Simulation summary

anduoite (RuAs2) (-0.75% uniaxial strain along [010]) was studied in PBEsol, where its strain energy Es equals 1.114 meV atom⁻¹ and its uniaxial tensile stress (negative in compression) equals -2.781 GPa. Within PBEsol, NaFeMnO4 (Imma) (+1.5% uniaxial strain along [001]) is found to have a net magnetic moment μ of 0.3 μB per atom. Within r2SCAN, CdCoO2 (Pmc21) (spins ferromagnetic) (remark: doubtful: it includes the strain energy of another functional's geometry) is found to have an E_form of -1.1 eV per atom. Zn3Cd3STe5 (Cm, no. 8) (-0.5% biaxial strain in the (001) plane) was studied in PBE, where its theoretical minimum direct energy gap equals 0.692 eV. Na3ClI2 (P-3m1) (+1.5% biaxial strain in the (0001) plane) was studied in SevenNet-0 (machine-learned potential), where its V/N equals 31 A^3/atom. Zn2Cd4S5Te (P3m1, no. 156) (at 1 GPa) was studied in PET-OMAD-S (machine-learned potential), where its minimum optical phonon frequency ω_min at the Γ point (imaginary modes negative) equals 22.07 cm-1. Within MACE-MPA-0 (machine-learned potential), D022-Ga3Ti is found to have a V/N of 16 A^3/atom. Experiment gives it a volume of 15.67 Å³/atom (diffraction). Ge4C (Imma) (on the lattice of Si4C) was studied in LDA, where its density of states N(E) averaged over approximately EF ± 0.2 eV equals 0.180 states/eV per atom.